DFT results

Calculations on a neutral Cl vacancy (V_Cl) in Cl4 Cu1 Ga1 [P-42c, No. 112] (Cl-rich) with r2SCAN meta-GGA yield an energy of formation of 3.06 eV.

With r²SCAN with HSE06 band edges, we obtain for P on Si's site in 15R-SiC [R3m] (site 3a at 0 0 0.27) a (+/0) level relative to the valence band maximum of 2.81 eV and a (+/0) level's depth below the conduction band minimum of 0.05 eV. In the lab, SiC (4H, P63mc) shows a defect level below the conduction band of 93 meV (for P, 300 K, donor, cubic site). In the lab, SiC (6H, P63mc) shows a defect level below the conduction band of 0.08 eV (for P, donor, shallowest level).

Calculations on the (001) surface of II-Ni4Nb2O9 (top layer half a layer of Ni, then O, O, O, Nb, Ni, 3 O, Ni, Nb, O, O, O and 2 Ni) with r²SCAN+U yield an on-site magnetic moment μ of the outermost Ni atoms of 1.55 Bohr magnetons.

Calculations on the (101) surface of rutile nickel(II) fluoride (top layer F, then Ni, from the bulk band edges) with r²SCAN+U yield an ionisation energy of 8.17 eV.

Calculations on N on the Zn site (N_Zn) in Ga1 N4 P1 Zn2 [I-4, No. 82] (site 2a at 0 0 0, in equilibrium with the phases into which the crystal would decompose) with r²SCAN with HSE06 band edges (remark: further charges may be stable) yield a ΔE_f(q = +3) with the Fermi energy at the VBM of 6.27 eV, a ΔE_f(q = +2) with the Fermi energy at the VBM of 6.42 eV, a ΔE_f(q = +1) with the Fermi energy at the VBM of 6.25 eV, a ΔE_f(q = 0) with the Fermi energy at the VBM of 7.79 eV, a ΔE_f(q = -1) with the Fermi energy at the VBM of 10.46 eV and a ΔE_f(q = -2) with the Fermi energy at the VBM of 13.41 eV.

Calculations on the (01-12) surface of Mo3 V1 Zr2 [R-3m, No. 166] (top layer VMo, then Zr) with r2SCAN meta-GGA yield a vacuum work function of 3.65 eV.

Calculations on the Ge–Mn antisite pair in B20 manganese monogermanide (charge: 0) with r2SCAN meta-GGA yield an E_f (close antisite pair) of 1.64 eV.

With r2SCAN meta-GGA, we obtain for KV4O10 [Cmcm] a distance between the nearest vanadium and oxygen atoms of 1.59 Å and a distance between the nearest potassium and oxygen atoms of 2.84 Å.

Calculations on an electron trapped by its own lattice distortion in In2Te3 (diindium tritelluride) [I4_1md, No. 109] with r²SCAN+rVV10 (remark: no self-trapped carrier was found) yield a self-trapping energy E_ST of 0.00 eV.

With r2SCAN meta-GGA, we obtain for the (100) surface of CuAgGa4 [P4/mmm] (ending in half a plane of CuGa2 over AgGa2) a surface energy of 0.93 J m⁻².

With r²SCAN+rVV10, we obtain for a hole trapped by its own lattice distortion in P1 Sr1 Te3 [P2_1/c, No. 14] (remark: no self-trapped carrier was found) a self-trapping energy E_ST of 0.00 eV.

Calculations on Mo1 O6 Sr2 Zn1 [I4/m, No. 87] with r2SCAN meta-GGA yield an average volume per atom of 12.4 Å3/atom. When Mo1 O6 Sr2 Zn1 (I4/m) is measured, the volume is 12.46 Å³/atom (diffraction).